Computed values

When monoclinic SrSiN2 (P2_1/c, No. 14) is calculated with r2SCAN, of the electrons alone, at long wavelengths, the refractive index (RI) is 2.105 and the birefringence δ is 0.050.
We ran HSE06 on PbWO4 (Cc) and found that its computed smallest direct band-gap energy E_g,dir is 3.44 eV, its mass per unit volume is 8.78 g cm⁻³ and its decomposition energy (negative if stable) is 49 meV/atom. As measured, PbWO4 (scheelite, I41/a) has a band gap of 3.9 eV and a density of 8.412 g/cm³ (X-ray).
We ran r2SCAN+rVV10 on tetragonal LiZnSiPN4 (I-4, No. 82) and found that its formation energy per atom is -1.01 eV/atom.
We ran HSE06 on triclinic BaUO2Br6 (P-1, No. 2) and found that its computed smallest direct band-gap energy E_g,dir is 2.81 eV.
We ran r2SCAN on tetragonal Sc7Zr8Al5 (P4/m, No. 83) (remark: the magnetic order is undecided) and found that its maximum local magnetic moment is 0.19 μ_B, its μ_0M_s is 0.05 T, its magnitude of the spin polarization at the Fermi level is 3 % and its energy by which FM order is favored over the best competing order is 0.0 meV per magnetic atom.
When hexagonal RbCl5 (P6_3/mmc, No. 194) is calculated with r2SCAN+rVV10, the frequency of the most intense infrared-active mode is 179 1/cm, the integrated molar absorption coefficient of the strongest IR line is 1147 km/mol per formula unit, the volume-normalized sum of all IR mode intensities is 12.19 km/mol per Å³, the relative contribution of the strongest band to the total infrared intensity is 52 % and the ω_max(Γ) without LO-TO splitting is 474 1/cm.
We ran r2SCAN on tetragonal KLaRu4P4 (P4/mmm, No. 123) and found that its V/N is 19.0 Å3/atom.
We ran HSE06 on tetragonal CaSnP2 (I-42d, No. 122) and found that its computed E_g is 2.05 eV.
When orthorhombic CsNaO (Pnma, No. 62) is calculated with r2SCAN+rVV10, the V/N is 21.5 Å3/atom.
We ran PBEsol on cubic CaLuPd2 (Fm-3m, No. 225) and found that its mass per unit volume is 8.92 g cm⁻³ and its Fermi-level density of states is 0.48 per eV per atom.
When trigonal CaMn2P2 (P-3m1, No. 164) is calculated with HSE06+D3, the maximum local magnetic moment is 4.13 μ_B and the μ_0M_s is 0.00 T. In experiments on it, the ordered moment is 4.2 μB (single crystal, for Mn, 6 K, single-crystal neutron diffraction).
When trigonal Na2Ca2LuSbF12 (P3, No. 143) (nonmagnetic calculation) is calculated with r2SCAN, the formation energy per atom is -3.60 eV/atom.
When cubic LiFeO2 (Fd-3m, No. 227) is calculated with HSE06, the computed E_g is 2.32 eV.
When orthorhombic P4S (Pmmn, No. 59) is calculated with r2SCAN+rVV10, the formation energy per atom is -0.08 eV/atom.
When cubic Mg2Sb (F-43m, No. 216) is calculated with r2SCAN, the width of the transparency window above the lowest plasmon is 0.00 eV, the width of the photon-energy range with indefinite permittivity is 0.00 eV, the CIELAB chroma C*_ab is 16, the color coordinate L* is 77, the red–green coordinate a* is -5 and the b* color value (+ yellow, − blue) is -15.
We ran r2SCAN on tetragonal MgZrIr2 (P4/mmm, No. 123) and found that its V/N is 16.4 Å3/atom.
We ran r2SCAN on Tl7Se8 (Fm-3m) and found that its V/N is 27.7 Å3/atom.
When monoclinic NaScCr2O8 (C2/m, No. 12) is calculated with r2SCAN, the computed smallest direct band-gap energy E_g,dir is 2.63 eV.
When B2 PtAl (Pm-3m, No. 221) is calculated with r2SCAN+rVV10, the magnetization M is 0.00 μB per atom.
We ran r2SCAN+rVV10, from the Fermi surface on NaCl-type ThSb and found that its mean plasma energy ħω_p is 4.93 eV.
When 3R-MoSe2 (R3m) is calculated with r2SCAN+D4, averaged at 300 K, the average hole effective mass is 0.90 m_e. When MoSe2 (phase not stated) is measured, the hole mass is 0.67 m_e (monolayer, spin-resolved, lighter of two spin-split valence bands).
We ran time-dependent LDA on MoC (I41md) and found that its energy of the dominant peak in the electron energy-loss spectrum from time-dependent DFT is 27.4 eV.
When cubic LiVRhGa (F-43m, No. 216) (gap: G0W0, wavelength: 589, thickness: 500) is calculated with r2SCAN+rVV10 with independent particles and G0W0's gap, where absorption reaches 1 per μm (remark: by direct transitions alone, 0.43 eV above the indirect gap), the absorption onset (α = 1 μm⁻¹) is 0.87 eV.
When rhombohedral Tl2ScSe2 (R-3m, No. 166) (wavelength: 633, thickness: 10) is calculated with PBE, from the optical spectrum, the Drude plasma frequency is 2.43 eV.
We ran r2SCAN on ThPb3 (Pm-3m) and found that its V/N is 29.3 Å3/atom. In experiments on ThPb3 (Pm-3m), the volume is 28.61 Å³/atom (diffraction).
When trigonal CaMg2Bi2 (P-3m1, No. 164) is calculated with QSGW, the computed E_g is 1.62 eV.
When PdGaO2 (P63/mmc) is calculated with r2SCAN, the formation energy per atom is -1.43 eV/atom.
We ran r2SCAN+rVV10 on monoclinic CdSb2O4 (C2/m, No. 12) and found that its computed E_g is 2.78 eV.
When orthorhombic AgZnMoO4(OH) (Pnma, No. 62) is calculated with r2SCAN+rVV10, the mass per unit volume is 5.34 g cm⁻³, the decomposition energy (negative if stable) is 10 meV/atom and the atomisation energy per atom is 4.60 eV/atom.
When RbAg3Se2 (C2/m) is calculated with r2SCAN+rVV10, the mass per unit volume is 6.44 g cm⁻³, the decomposition energy (negative if stable) is -12 meV/atom and the atomisation energy per atom is 3.13 eV/atom.
We ran at 0 K, the Pockels tensor on NaZnNb3O9 (R-3) and found that its maximum clamped Pockels coefficient r^S is 0.00 pm/V, its maximum ratio of clamped n³r to the dielectric constant in the field direction is 0.00 pm/V and its clamped n³r along the optimal direction is 0.0 pm/V.
When L12 ZrIr3 is calculated with anisotropic Eliashberg theory in PBEsol, the T_c obtained by solving the anisotropic Eliashberg equations is 0.4 K.